compound	symmetry	case	functional	remark	result	experiment
LaAu	Cmcm	-	DFT (r2SCAN)	-	average DOS within approximately ±0.2 eV of the Fermi level 0.673 states/eV per atom; mean Fermi velocity ⟨vF⟩ 4.758 10⁵ m/s	-
Pb₂HfTiO₆	Pmm2	(100)-plane biaxial strain: -0.5%	DFT (PBEsol)	-	lattice constant a 4.029 Å; b-axis lattice constant 7.896 Å; lattice constant c 4.158 Å; density 9.248 g/cm³; average nearest-neighbor distance 2.040 Å; shortest Pb–X distance (X in the first shell) 2.486 Å	-
WMoN2	Pmc21	-	rSCAN	-	average volume per atom 10.1 A^3/atom	-
W2SSe3	P3m1	-1% uniaxial strain along [1-100]	GW (G0W0@PBE)	-	calculated band gap 1.25 eV	-
AuIn₂	Fm3̄m	(001) biaxial strain, ε∥ = +1%, ε⊥ = 0	DFT (PBEsol)	-	average DOS within approximately ±0.2 eV of the Fermi level 0.352 states/eV per atom; mean Fermi velocity ⟨vF⟩ 11.30 10⁵ m/s; elastic strain energy 1.753 meV/atom; mean in-plane stress (negative in compression) 1.496 GPa	-
HgZnS₂	P6₃mc	uniaxial strain ∥ [112̄0]: +0.8%	Stillinger-Weber (force field)	-	lowest q = 0 optical phonon frequency ν_opt (minus sign if imaginary) 39.07 cm⁻¹	-
Tl₂Al₂SSe₃	P3m1	uniaxial strain ∥ [11̄00]: -2.4%	hybrid DFT (HSE06)	-	calculated band gap 1.26 eV	-
Lu₂ScAlO₆	R3̄	-	DFT (PBEsol)	-	average volume per atom 11.2 A^3/atom	-
ZrAgZnC2	I-4m2	-0.8% biaxial strain in the (001) plane	PET-OMAD-S (machine-learned potential)	-	elastic strain energy 1.361 meV/atom; mean in-plane stress (negative in compression) -1.492 GPa	-
V2MoRu	Fm-3m	at 1.5 GPa	DFT (r2SCAN)	-	lattice constant a 6.034 Å; density 9.037 g/cm³; average nearest-neighbor distance 2.613 Å; shortest Ru–X distance (X in the first shell) 2.613 Å; maximum distance from Ru to its first-shell neighbors 2.613 Å; ΔV/V -0.576 %	-
Ti2CSn MAX phase	P63/mmc	+1.6% biaxial strain in the (0001) plane	DFT (PBE)	-	calculated band gap 0.00 eV	-
NaSn₂	I4/mmm	with the lattice vectors of NaIn₂	PW91	-	average DOS within approximately ±0.2 eV of the Fermi level 0.523 states/eV per atom; mean Fermi velocity ⟨vF⟩ 8.670 10⁵ m/s	-
HgCd₃S₄	Cm	-	DFT (PBE)	-	⟨dNN⟩ (Cd site, 4-fold coordination) 2.571 Å	-
half-Heusler HfPdSn	-	-	DFT (PBEsol)	-	lattice constant a 6.276 Å; density 10.84 g/cm³; average nearest-neighbor distance 2.718 Å	a = 6.299 Å (diffraction)
Ruddlesden-Popper Sr₂SnO₄	I4/mmm	(001)-plane biaxial strain: +1.5%	PBEsol+SOC	-	calculated minimum direct band gap 2.752 eV	unstrained Sr2SnO4 (Cmce): optical gap = 4.6 eV (roughly, at an unstated temperature, by optical absorption)
Sb₂Ga₃P₅	I4̄m2	-	PET-OMat-S (machine-learned potential)	-	average volume per atom 24.0 A^3/atom	-
Sn2GeSi	P3m1	-	PET-MAD-S 1.6 (machine-learned potential)	-	average volume per atom 28.2 A^3/atom	-
MoNbAg2Al4	Pmm2	-2.4% biaxial strain in the (100) plane, other dimensions held	DFT (PBEsol)	-	average nearest-neighbor distance 2.705 Å; shortest Ag–X distance (X in the first shell) 2.692 Å; maximum distance from Ag to its first-shell neighbors 2.869 Å	-
alpha-Sn	-	-	DFT (PBE)	-	bulk modulus B 36 GPa	bulk modulus = 42.5 GPa (semiconducting form)
SnSSe	P3̄m1	(0001)-plane biaxial strain: +0.5%	PET-MAD-S 1.6+D3(BJ) (machine-learned potential)	-	average volume per atom 24.6 A^3/atom	-
GaAlO₃	Pmn2₁	-	HSE06@PBE	-	calculated band gap 4.34 eV	GaAlO3 (alloy, R-3c): band gap = 6.45 eV (film, XPS energy-loss onset)
SrCaTa₂O₆	I4̄2m	(110) biaxial strain, ε∥ = +3%, ε⊥ = 0	DFT (PBEsol)	-	average nearest-neighbor distance 2.154 Å; shortest Ta–X distance (X in the first shell) 2.005 Å; maximum distance from Ta to its first-shell neighbors 2.072 Å	-
NaAgNb₂O₆	R3	-	DFT (PBEsol)	doubtful	mh* (harmonic average over directions) 2.007 m0	-
D022 NbAl₃	-	uniaxial strain ∥ [001]: +1.2%	DFT (PBEsol)	-	average volume per atom 15.8 A^3/atom	-